r2SCAN+rVV10 gives BaIn2Sb2 (space group R-3m, rhombohedral) a volume of 35.3 Å³ per atom.
DFT (r2SCAN) gives GaGe2Mn6Nb3 (space group Immm, orthorhombic) a volume of 14.8 Å³ per atom.
r2SCAN+rVV10 predicts that HgMgNaSbTe (space group P3m1, trigonal) has a volume of 30.1 Å³ per atom.
DFT (r2SCAN) gives Mg4Na4Pb3 (space group Immm, orthorhombic) a volume of 25.4 Å³ per atom.
r2SCAN+rVV10 gives AlWO5 (space group P-3) a volume of 10.8 Å³ per atom.
DFT (r2SCAN) gives Sr3YAs3 (space group R3c) (no spin) a volume of 28.5 Å³ per atom.
Measurements on GaLaO3 (Pnma) find a volume of 11.78 Å³/atom (diffraction). DFT (r2SCAN) gives GaLaO3 (space group P21/m, monoclinic) a volume of 14.0 Å³ per atom.
r2SCAN+rVV10 predicts that CdSb4Se4 (space group P-3m1, trigonal) has a volume of 27.8 Å³ per atom.
DFT (r2SCAN) predicts that Ta3W4 (space group C2/m, monoclinic) (no spin) has a volume of 16.6 Å³ per atom.
r2SCAN+U gives Al3H4NiO8 (space group P21, monoclinic) a volume of 7.5 Å³ per atom.
DFT (r2SCAN) gives CsLiGe2 (space group Fd-3m) a volume of 31.4 Å³ per atom.
r2SCAN+rVV10 gives PtC (space group F-43m) a volume of 12.8 Å³ per atom.
r2SCAN+rVV10 predicts that MoNO7Se (space group P21, monoclinic) has a volume of 15.7 Å³ per atom.
r2SCAN+U gives Cu2NaO2 (space group C2/m, monoclinic) a volume of 11.7 Å³ per atom.
r2SCAN+rVV10 predicts that O7Ru2Si (space group C2/c, monoclinic) has a volume of 10.8 Å³ per atom.
r2SCAN+U predicts that La2O6TbTi (space group Pmmm, orthorhombic) has a volume of 15.5 Å³ per atom.
r2SCAN+rVV10 gives BaGa2GeTe5 (space group P-1, triclinic) a volume of 34.5 Å³ per atom.
DFT (r2SCAN) gives O2Tc (space group P42/mnm, tetragonal) a volume of 11.1 Å³ per atom.
r2SCAN+rVV10 predicts that AlNiSb (space group P3m1, trigonal) has a volume of 18.1 Å³ per atom.
DFT (r2SCAN) gives Al2CMn3 (space group P4132, cubic) a volume of 11.7 Å³ per atom.
DFT (r2SCAN) gives ordered Zr0.5Ti0.5O2 (space group C2/m, monoclinic) a volume of 13.3 Å³ per atom.
DFT (r2SCAN) gives NbV3Cr4Al4 (space group P-3m1) a volume of 14.6 Å³ per atom.
DFT-PBEsol predicts that Ti3RePt (space group I4mm) has a volume of 15.2 Å³ per atom.
DFT (r2SCAN) gives N4TbTiV (space group Pna21, orthorhombic) a volume of 13.1 Å³ per atom.
DFT-PBEsol gives Cr3H4Mo (space group P63/mmc, hexagonal) a volume of 7.1 Å³ per atom.
DFT (r2SCAN) predicts that CaGdNbO6Ti (space group Cc, monoclinic) has a volume of 12.0 Å³ per atom.
r2SCAN+rVV10 gives NaMgAlIrO6 (space group P312) a volume of 12.4 Å³ per atom.
r2SCAN+U gives FeO5RuSc (space group Pmc21, orthorhombic) a volume of 10.9 Å³ per atom.
r2SCAN+rVV10 gives Ga3S4 (space group R-3m, rhombohedral) a volume of 18.5 Å³ per atom.
r2SCAN+rVV10 gives O4SnTa (space group I-42m, tetragonal) a volume of 14.0 Å³ per atom.
DFT (r2SCAN) gives Cu2O6Ru (space group P-1, triclinic) a volume of 15.2 Å³ per atom.
DFT-PBEsol gives MnMo (space group Fd-3m, cubic) a volume of 13.2 Å³ per atom.